DFT results

trigonal silver fulminate (AgNCO) (No. 148); r²SCAN+D3(BJ)-ATM; average volume per atom 16.2 Å³/atom; vs expt.: volume = 16.27 Å³/atom (diffraction)
LiCaP (P-6m2); DFT-PBEsol; wavenumber of the lowest-lying optical phonon at the Brillouin zone centre (negative if imaginary) 130.8 cm^-1
Hf2ZrSe6 (No. 148); DD-r²SCANH; calculated band gap 1.25 eV
Cs2MgPbS4 (No. 121); optB86b-vdW; formation energy from the elements -1.05 eV per atom
LiAgGa2S4 (No. 121); DFT-r2SCAN; average volume per atom 20.6 Å³/atom
Zr2SnN (No. 160); DFT-r2SCAN; crystal density 7.569 g cm⁻³; mean nearest-neighbor separation 2.477 Å; a 3.291 Å; cell parameter along the c axis 22.12 Å; mean Zr-site bond distance (CN = 3) 2.285 Å
AlN (No. 160), uniaxially strained by +1.6% along [0001], zero transverse strain; DSH; calculated E_g^dir 6.394 eV; vs expt.: AlN (F-43m): smallest direct gap = 5.93 eV (film, spectroscopic ellipsometry)
BSiPN4 (No. 146); r²SCAN+D4; ε(0) 6.4
MgY2GeO6 (No. 148); PET-OMat-S (machine-learned potential); elastic constant C44 57.96 GPa; Poisson's ratio (Voigt–Reuss–Hill average) 0.266; speed of sound (longitudinal, polycrystalline) 6.293 km s⁻¹; transverse acoustic velocity v_T in polycrystalline form 3.552 km s⁻¹; θ_D^el 522.9 K
LiNaNb2S6 (No. 25); DFT-PBEsol; average volume per atom 24.6 Å³/atom
MgHfGa2 (No. 123); DFT-r2SCAN; average volume per atom 17.4 Å³/atom
Mg6HgS6Se (No. 160); DFT-PBEsol; θ_D^el 274.5 K
Zn3PCl3 (No. 6); PET-OMat-S (machine-learned potential); average volume per atom 25.3 Å³/atom
YGaF6 (No. 225); DFT-r2SCAN (remark: doubtful); hole effective mass (harmonic mean over directions) 3.884 mₑ
MgHg2Te3 (No. 44); DFT-PBEsol; VRH shear modulus G 12.89 GPa; Hill Young's modulus E_H 34.88 GPa; Poisson's ratio (Voigt–Reuss–Hill average) 0.353; speed of sound (longitudinal, polycrystalline) 2.941 km s⁻¹; transverse acoustic velocity v_T in polycrystalline form 1.402 km s⁻¹
BaSrPt (No. 107); DFT-HSE06; wavenumber of the lowest-lying optical phonon at the Brillouin zone centre (negative if imaginary) 38.99 cm^-1
MgPtSn (No. 216); DFT-PBEsol; DOS within ~0.2 eV of E_F 0.427 states/eV per atom; Fermi velocity averaged over the Fermi surface 9.625 10⁵ m/s; VRH shear modulus G 34.56 GPa; Hill Young's modulus E_H 93.15 GPa; elastic constant C11 145.6 GPa; elastic constant C12 79.93 GPa
HgCd3S2Se2 (No. 25); DFT-PBEsol (remark: doubtful: the gap is so narrow that the bands may be inverted); electron band mass 0.04 mₑ
Zn2SiO4 (No. 122), at 6 GPa; DFT-r2SCAN (remark: without LO-TO splitting); top zone-centre optical mode 960 cm^-1
Cs4ZnAsP (No. 160); DFT-PBEsol; average volume per atom 42.3 Å³/atom
TiMo3S5Se3 (P3m1), on the lattice of TiSn3S5Se3; rVV10; maximum spin magnetic moment on a single atom 1.699 μB
A15 Ta3Au, +1% axial strain in the [001] direction; DFT-r2SCAN; average volume per atom 17.8 Å³/atom; vs expt.: unstrained Ta3Au (Pm-3n): volume = 17.78 Å³/atom (diffraction)
KRbMg2Bi2 (No. 99); DFT-PBEsol; elastic constant C33 29.08 GPa; elastic constant C44 9.34 GPa; Poisson's ratio (Voigt–Reuss–Hill average) 0.242; speed of sound (longitudinal, polycrystalline) 2.803 km s⁻¹; transverse acoustic velocity v_T in polycrystalline form 1.635 km s⁻¹; θ_D^el 166.5 K
ZrTi3N2 (No. 38); mBEEF; formation energy from the elements -1.33 eV per atom